First-principles data

[DFT (PBEsol)] SnCl2 [P21/m]: cell volume per atom = 28.3 A^3/atom [expt.: SnCl2 (Pnma): volume 26.49 Å³/atom (diffraction)]
[DFT (PBEsol)] Al2 In1 N4 Sc1 [P-4m2, tetragonal], at 2.5 GPa: cell volume per atom = 12.3 A^3/atom
[r2SCAN+D3(BJ)-ATM] In5GaAs3PSb2 [P1], +1.2% biaxial strain in the (010) plane: cell volume per atom = 29.0 A^3/atom
[DFT-LDA] Hf1 S3 Se5 Ti3 [P3m1, trigonal]: cell volume per atom = 19.7 A^3/atom
[DFT-LDA] Pt1 Zn1 Zr6 [Pm-3, cubic]: cell volume per atom = 19.2 A^3/atom
[optPBE-vdW] Ga5 Mg1 [R32, rhombohedral]: cell volume per atom = 19.6 A^3/atom
[DFT (r2SCAN)] In1 S1 Se1 Y1 [R3m, rhombohedral]: cell volume per atom = 27.8 A^3/atom
[DFT (r2SCAN)] Al2 As1 In2 P1 Sb2 [Fmm2, orthorhombic]: cell volume per atom = 28.0 A^3/atom
[r2SCAN+rVV10] Nb3 Ru1 [Fm-3m, cubic]: cell volume per atom = 16.5 A^3/atom
[DFT (PBEsol)] ordered ZrAs0.5P0.5 [R3m, rhombohedral]: cell volume per atom = 18.9 A^3/atom
[HISS] Al2 C4 Mo3 Ta3 [P-3m1, trigonal]: cell volume per atom = 12.5 A^3/atom
[BLYP] Hf1 Li1 Pb1 Rh1 [F-43m, cubic]: cell volume per atom = 18.3 A^3/atom
[HISS] Ga1 Li1 O4 Zn2 [I-42m, tetragonal]: cell volume per atom = 11.2 A^3/atom
[DFT-LDA] lithium peroxide [C2/m, monoclinic], at 6 GPa: cell volume per atom = 7.8 A^3/atom [expt.: LiO (P63/mmc) at ambient pressure: volume 8.37 Å³/atom (diffraction)]
[DFT (PBEsol)] TiNbC [R3m]: cell volume per atom = 13.3 A^3/atom
[DFT (PBEsol)] hexagonal lithium phosphide: cell volume per atom = 14.6 A^3/atom [expt.: volume 14.63 Å³/atom (167 K, diffraction)]